Calculated properties

When orthorhombic chromium platinum silicide CrPt2Si3 (space group Pmc21, #26) is calculated with PBE, the volume is 14.1 Å³/atom.

When SnSiC2 (space group P-4m2) is calculated with PBEsol, the volume is 12.9 Å³/atom.

When rhombohedral ZnMgSi2O6 (space group R3, #146) is calculated with LDA, the volume is 8.7 Å³/atom.

We ran r2SCAN on rhombohedral GaAuNCl (space group R3m, #160) and found that its volume is 15.5 Å³/atom.

We ran PBE+D3(BJ) on Hg2Ga2Se3Te (space group P3m1) and found that its volume is 25.9 Å³/atom.

We ran r2SCAN on monoclinic GeSi3O8 (space group C2, #5) and found that its volume is 14.4 Å³/atom.

We ran PET-OMat-S (machine-learned potential) on orthorhombic Sn2SbVO6 (space group Amm2, #38) and found that its volume is 18.0 Å³/atom.

When tetragonal indium strontium nitride InSrN (space group P42/mmc, #131) is calculated with PBE, the volume is 22.7 Å³/atom.

When SnSiO4 (space group P63mc) is calculated with PBEsol, the volume is 22.5 Å³/atom.

When orthorhombic hafnium zirconium titanium oxide Hf2ZrTiO8 (space group C222, #21) is calculated with MACE-MPA-0 (machine-learned potential), the volume is 13.8 Å³/atom.

We ran PBE on rhombohedral AlCuC2O6 (space group R-3, #148) and found that its volume is 9.5 Å³/atom.

We ran PET-OMat-S (machine-learned potential) on rhombohedral sodium niobium oxide (NaNbO3) (space group R3c, #161) and found that its volume is 12.6 Å³/atom. In experiments on it, the volume is 11.93 Å³/atom (84 K, diffraction).